Computed values

## CaK6Si8 (space group Pa-3)
r²SCAN results
V/N: 36 Å^3/atom

## WVB (space group Cmcm)
GGA-PBE results
V/N: 12 Å^3/atom

## Li2Mg4Ni9P3 (space group R-3m)
r²SCAN results
V/N: 12 Å^3/atom

## BiPdMn (space group F-43m)
r²SCAN+rVV10 results
V/N: 21 Å^3/atom

## Pt2SnSi2 (space group P63/mmc)
r²SCAN results
V/N: 18 Å^3/atom

## CrSbO4 (space group Cmmm)
r²SCAN+U+rVV10 results
V/N: 11 Å^3/atom

## Cr2TeO5 (space group P21/m)
r²SCAN+U results
V/N: 12 Å^3/atom

## Zn3Li2NaP3 (space group R3m)
r²SCAN results
V/N: 16 Å^3/atom

## UYbCe2O6 (space group P2_1/c)
r²SCAN+U results
V/N: 16 Å^3/atom

## CdCu2O2 (space group P4_12_12)
HSE results
V/N: 14 Å^3/atom

## lacunar spinel V4GaSe8 (space group R3m)
GGA-PBE results
V/N: 20 Å^3/atom
observed: V4GaSe8 (F-43m): volume 20.02 Å³/atom (diffraction)

## SnBaCs2I6 (space group P4/mmm)
HSEsol results
V/N: 53 Å^3/atom

## ordered In0.5Al0.5F2 (space group P4/mbm)
r²SCAN+rVV10 results
V/N: 13 Å^3/atom

## CdBaAsF (space group P4/nmm)
r²SCAN results
V/N: 23 Å^3/atom

## WMnBe (space group Cmcm)
r²SCAN results
V/N: 12 Å^3/atom

## KMnCrSe2 (space group P3m1)
r²SCAN results
V/N: 24 Å^3/atom

## La2Li2Si3 (space group Cmcm)
r²SCAN results
V/N: 21 Å^3/atom

## MgRbIBr2 (space group P4/mbm)
r²SCAN results
V/N: 33 Å^3/atom

## NiCo3Hf2Si4 (space group P-4m2), without spin polarization
r²SCAN results
V/N: 13 Å^3/atom

## Sn4Ag3Cs7 (space group P-43m)
GGA-PBE results
V/N: 58 Å^3/atom

## KMgH3 (space group R-3)
HSE results
V/N: 15 Å^3/atom
observed: KMgH3 (Pm-3m): volume 13.04 Å³/atom (diffraction)

## AuRb (space group Fm-3m)
r²SCAN results
V/N: 42 Å^3/atom
observed: AuRb (Pm-3m): volume 34.41 Å³/atom (293 K, diffraction)

## NiF3 (space group I4_1/a)
r²SCAN+U results
V/N: 15 Å^3/atom

## Pt2LiSi (space group I4/mmm), without spin polarization
r²SCAN results
V/N: 13 Å^3/atom

## Ba2TcO3(OH)2 (space group P2/m)
r²SCAN results
V/N: 13 Å^3/atom

## SrCuN (space group P42/mmc)
r²SCAN results
V/N: 17 Å^3/atom
observed: SrCuN (Pnma): volume 17.92 Å³/atom (diffraction)

## ordered Hf0.5Ti2.5Sb (space group P-4m2)
GGA-PBE results
V/N: 18 Å^3/atom

## BiBaSe2F (space group P4/nmm)
r²SCAN+rVV10 results
V/N: 27 Å^3/atom

## Zn2Ir2BaB (space group P4/mmm)
r²SCAN results
V/N: 18 Å^3/atom

## Au3EuRb (space group Imm2)
r²SCAN results
V/N: 27 Å^3/atom

## Au7Pt3Na10 (space group R-3m)
r²SCAN results
V/N: 20 Å^3/atom

## NiHg2K2Se4 (space group C2/m)
r²SCAN+rVV10 results
V/N: 30 Å^3/atom